r2SCAN meta-GGA run on technetium [Fm-3m] finished: volume = 14.3 Å3/atom; vs experiment: Tc (P63/mmc): volume 14.30 Å³/atom (diffraction)
PET-OMat-S (machine-learned potential) run on RhPtTi2 [P4/mmm] (remark: doubtful: the cell is unstable against strain in DFT) finished: single-crystal elastic constant C11 = 202.4 GPa, single-crystal elastic constant C12 = 212.2 GPa, single-crystal elastic constant C13 = 130.2 GPa, single-crystal elastic constant C33 = 299.2 GPa, single-crystal elastic constant C44 = 42.31 GPa
r2SCAN meta-GGA run on NiSi3P4 [I-42m], +2% (001) biaxial strain finished: total energy per atom referenced to zero strain = 7.855 meV atom⁻¹, average of the two in-plane principal stresses (tension taken as positive) = 3.604 GPa
PET-OMAD-S (machine-learned potential) run on K4H3I [Pm-3m] finished: enthalpy of formation = -0.44 eV per atom